{"formula": "La2YScO6", "sg": "Cm", "case": "(010) surface, 7.5 Å film", "xc": "optB88-vdW", "calculated E_g^dir [eV]": 3.433}
{"formula": "Si2GeSn", "sg": "P3m1, No. 156", "case": "(11-20) slab, 6.2 Å film with H-terminated surfaces", "xc": "rVV10", "calculated E_g^dir [eV]": 2.301}
{"formula": "AlNbO4", "sg": "Pnc2", "case": "(010) surface, 6.9 Å film", "xc": "LDA", "calculated E_g^dir [eV]": 2.720}
{"formula": "chalcopyrite GaCuS2", "sg": "I-42d, No. 122", "xc": "LDA", "calculated E_g^dir [eV]": 0.407, "experimental value": "band gap 2.43 eV (chalcopyrite, 300 K)"}
{"formula": "wurtzite InN", "case": "(11-20) slab, film 3.6 angstroms in thickness", "xc": "PW91", "calculated E_g^dir [eV]": 1.280, "experimental value": "bulk InN (P63mc): band gap 0.7 eV (approximate)"}
{"formula": "corundum-type In2O3", "case": "(0001) slab, film 9.7 angstroms in thickness", "xc": "r²SCAN+D4", "calculated E_g^dir [eV]": 1.964, "experimental value": "bulk In2O3 (cubic, Ia-3): band gap 2.8 eV (direct)"}
{"formula": "CdCl2", "sg": "R-3m, No. 166", "case": "isolated sheet, thickness of 2 layers", "xc": "r2SCAN", "calculated E_g^dir [eV]": 4.375, "experimental value": "bulk CdCl2 (R-3m): band gap 6.4 eV (single crystal, near-normal-incidence reflectance)"}
{"formula": "Ge4H", "case": "isolated sheet, fluorine replacing the outermost hydrogen", "xc": "HSE06", "calculated E_g^dir [eV]": 0.705}
{"formula": "GeSnO4", "sg": "Cmmm, No. 65", "case": "(010) slab, film 6.6 angstroms in thickness", "xc": "PBE", "calculated E_g^dir [eV]": 1.268}
{"formula": "NaH", "sg": "Fm-3m, No. 225", "xc": "HSE06@PBE", "calculated E_g^dir [eV]": 5.831}
{"formula": "Ga3In3Sb2As4", "sg": "Cm, No. 8", "case": "(010) slab, film 19.2 angstroms in thickness", "xc": "PBEsol0", "calculated E_g^dir [eV]": 1.400}
{"formula": "Ge2BiSb3Te8", "sg": "Pm, No. 6", "case": "isolated sheet, 1L nanosheet", "xc": "HSE06@PBE", "calculated E_g^dir [eV]": 0.895}
{"formula": "2H-SnS2", "sg": "P-3m1", "case": "sheet, 3 layers", "xc": "LDA (VWN)", "calculated E_g^dir [eV]": 1.557, "experimental value": "bulk SnS2 (P-3m1): smallest direct gap 2.88 eV (optical measurement)"}
{"formula": "zinc-blende SiGe", "case": "(110) slab, 7.8 Å film with H-terminated surfaces", "xc": "HSE06@PBE", "calculated E_g^dir [eV]": 1.849}
{"formula": "InSc4N5", "sg": "I4/mmm, No. 139", "case": "(110) slab, film 9.1 angstroms in thickness", "xc": "HSE03", "calculated E_g^dir [eV]": 1.752}
{"formula": "beta-AlGaO3", "case": "(100) slab, film 5.8 angstroms in thickness", "xc": "HSE06@PBE", "calculated E_g^dir [eV]": 5.067, "experimental value": "AlGaO3 (alloy, R-3c): band gap 6.45 eV (film, XPS energy-loss onset)"}
{"formula": "tetragonal TlSe", "sg": "I4/mcm", "case": "(101) surface, 5.4 Å film", "xc": "r2SCAN", "calculated E_g^dir [eV]": 1.167, "experimental value": "bulk TlSe (I4/mcm): smallest direct gap 0.99 eV (in the basal plane, polarised optical measurement)"}
{"formula": "scheelite-type BaWO4", "sg": "I41/a", "xc": "HSE06@PBE", "calculated E_g^dir [eV]": 6.468}
{"formula": "rock-salt SrO", "sg": "Fm-3m", "xc": "LAK", "calculated E_g^dir [eV]": 3.943, "experimental value": "smallest direct gap 5.79 eV (NaCl structure, 2 K, at X)"}
{"formula": "MoWSe2Te2", "sg": "Pm, No. 6", "case": "isolated sheet, 1L nanosheet", "xc": "HSE06", "calculated E_g^dir [eV]": 1.791}
{"formula": "PtGeO3", "sg": "Cc, No. 9", "case": "(010) slab, film 11.7 angstroms in thickness", "xc": "r2SCAN", "calculated E_g^dir [eV]": 0.680}
{"formula": "Zr2MgO5", "sg": "Cmcm, No. 63", "case": "(001) slab, film 10.4 angstroms in thickness", "xc": "PW91", "calculated E_g^dir [eV]": 3.871}
{"formula": "Na2Te", "sg": "Pnma, No. 62", "xc": "PBE0@PBE", "calculated E_g^dir [eV]": 2.984}
{"formula": "hexagonal-diamond Ge", "sg": "P63/mmc, No. 194", "case": "(11-20) slab, 16.2 Å film with H-terminated surfaces", "xc": "SCAN", "calculated E_g^dir [eV]": 0.686}
{"formula": "Bi2InSbS2Te4", "sg": "Pm", "case": "sheet, 2 layers", "xc": "PBE+D3(BJ)", "calculated E_g^dir [eV]": 0.726}
{"formula": "MgBaC2O6", "sg": "R-3m, No. 166", "case": "(11-20) slab, film 7.5 angstroms in thickness", "xc": "PBE0@PBE", "calculated E_g^dir [eV]": 6.513}
{"formula": "Pt3Se4Te2", "sg": "C2/m, No. 12", "case": "(010) slab, film 3.9 angstroms in thickness", "xc": "PBEsol", "calculated E_g^dir [eV]": 0.578}
{"formula": "CoAsP", "sg": "P21, No. 4", "xc": "PBE", "calculated E_g^dir [eV]": 0.381}
{"formula": "Ga2AlP2As", "sg": "P3m1", "case": "(11-20) surface, 7.9 Å film", "xc": "r²SCAN+D3(BJ)-ATM", "calculated E_g^dir [eV]": 1.790}
{"formula": "SnF2", "sg": "P41212, No. 92", "xc": "RPBE", "calculated E_g^dir [eV]": 3.977}
{"formula": "GeSc2SeTe3", "sg": "Imm2, No. 44", "xc": "HSEsol", "remark": "doubtful: the step to a band edge, which was taken from another method's bands, may not hold here", "calculated E_g^dir [eV]": 0.758}
{"formula": "Rb2ClBr", "sg": "P4/mmm, No. 123", "xc": "PBE0@PBE", "calculated E_g^dir [eV]": 6.102}